Simulation summary

We ran r²SCAN on SnGeSi8 (space group Cm) and found that its formation energy is 0.1 eV/atom.
When La11AgNb4O28 (space group Pm) is calculated with HSE, the computed band gap is 2.1 eV.
We ran r²SCAN on Cs2Sc4O7 (space group P2_1/c) and found that its shear modulus is 33 GPa and its Young's modulus is 88 GPa.
When CsNdTe2 (space group Fd-3m) is calculated with G0W0 from r2SCAN (remark: 4f levels left out), the computed band gap by G0W0 is 2.34 eV.
When Mg2CdSe3 (space group P-3m1) is calculated with r²SCAN, the volume is 21 Å³/atom.
We ran r2SCAN+D4 on the BiOI(0001) surface (space group R-3m) and found that its ionization potential is 6.5 eV.
When Ag6Ta5TeF36 (space group Pm) is calculated with r²SCAN, the magnetic moment is 0.0 μB/atom.
When Ta3WNi2 (space group Fmm2) is calculated with r²SCAN, the bulk modulus is 250 GPa.
We ran r²SCAN on Sm2Ge2O7 (space group Pnma) and found that its density is 5.87 g/cm³ and its energy above competing phases is 22 meV/atom.
When C40 CrSi2 (space group P6222) is calculated with r²SCAN, the formation energy is -0.2 eV/atom. In experiments on it, the formation enthalpy is -100.5 kJ/mol (hexagonal, 298 K).
We ran r2SCAN+rVV10 on Vac_Zn^0 in Mg4ZnSe5 (space group R3m) and found that its change of the net moment by a vacancy is 0.00 μB.
We ran r2SCAN+rVV10 on the (110) surface of Li3SbSe4 (space group Pna21) and found that its surface energy is 0.4 J/m2.
We ran r2SCAN+rVV10 on Ce4Bi2O (space group I4/mmm) (remark: the magnetic order is undecided) and found that its largest atomic moment is 1.30 μB, its magnetisation is 0.43 T, its size of the spin polarisation at Fermi level is 61 % and its lead of parallel spins over the best other order is -17 meV per magnetic atom.
When zircon-type YAsO4 (space group I41/amd) is calculated with r²SCAN, the density is 4.81 g/cm³, the energy above competing phases is -191 meV/atom and the cohesive energy is 5.68 eV/atom. Measurements on it find a density of 4.866 g/cm³ (chernovite, single crystal, calculated from X-ray cell).
We ran r2SCAN+U on Ba2FeTaO6 (space group Fm-3m) and found that its density is 7.54 g/cm³ and its energy above competing phases is -44 meV/atom.
We ran HSE on AlNbN2 (space group P6_3mc) and found that its computed least direct gap is 1.80 eV and its computed band gap with spin-orbit coupling is 1.17 eV.
We ran r²SCAN on the Li2Zr3Ta2C4N2(0001) surface (space group P-3m1) and found that its work function is 2.9 eV.
We ran r²SCAN on HfBe4C3 (space group R-3m) and found that its shear modulus is 220 GPa and its Young's modulus is 493 GPa.
We ran HSE on CdZnIn4Se4S4 (space group P-4) and found that its computed band gap is 2.2 eV.
We ran r2SCAN+D4 on Bi4AuTe3 (space group R-3m) and found that its mean surface energy of the equilibrium shape is 0.37 J/m², its share of the equilibrium shape on its main form of face is 40 %, its flatness of the equilibrium shape is 1.73, its elongation of the equilibrium shape is 1, its sphericity of the equilibrium shape is 0.87 and its formation energy of a 5 nm particle is -0.055 eV per atom.
We ran DD-RSH-CAM with spin-orbit coupling on CsGaGe4Se10 (space group I-4) and found that its computed excess of the least direct gap over the band gap by DD-RSH-CAM is 0.05 eV.
We ran HSE on cubic pyrochlore Sc2Ge2O7 and found that its computed least direct gap is 5.70 eV.
We ran r²SCAN on SiAs2 (space group Pnma) and found that its formation energy is -0.1 eV/atom. Experimentally, SiAs2 (Pbam) has a formation enthalpy of -11.1 kJ/mol, or -0.03835 eV/atom (298 K, direct synthesis drop calorimetry).
We ran r²SCAN on BaPbS4 (space group C2) and found that its shear modulus is 14 GPa and its Young's modulus is 38 GPa.
When PdAuTl3 (space group P3m1) is calculated with r2SCAN+rVV10, the formation energy is 0.0 eV/atom.
We ran HSEsol on CdIn32Sn8S31 (space group P1) and found that its volume is 26 Å³/atom.
We ran r2SCAN, quasi-harmonic to first order on CsB4O6 (space group R-3) and found that its mean linear thermal expansion at 300 K by r2SCAN is 10.9 10⁻⁶/K, its mean Grüneisen parameter at 300 K by r2SCAN is 0.66, its thermal pressure coefficient at 300 K by r2SCAN is 1.13 MPa/K, its thermal expansion along a at 300 K by r2SCAN is 0.5 10⁻⁶/K, its thermal expansion along b at 300 K by r2SCAN is 0.5 10⁻⁶/K and its thermal expansion along c at 300 K by r2SCAN is 31.5 10⁻⁶/K.
We ran r2SCAN+rVV10 on Rb3BiSe3 (space group R3m) and found that its volume is 36 Å³/atom.
When the Lu3As5O12(10-1) surface (space group P1) is calculated with r²SCAN, the surface energy is 0.7 J/m2.
When the (131) surface of BaHgSe2 (space group Cmc21) is calculated with r2SCAN+rVV10, the surface energy is 0.5 J/m2.
We ran r²SCAN on sanmartinite (ZnWO4) and found that its hole self-trapping energy is 0.41 eV and its depth of the self-trapped hole's level is 1.49 eV.
When Hf3TiN2 (space group Amm2) is calculated with r²SCAN, the elongation of the equilibrium shape is 1.03, the flatness of the equilibrium shape is 1.02, the share of the equilibrium shape on its main form of face is 27 %, the mean surface energy of the equilibrium shape is 2.24 J/m², the formation energy of a 5 nm particle is -1.093 eV per atom and the sphericity of the equilibrium shape is 0.94.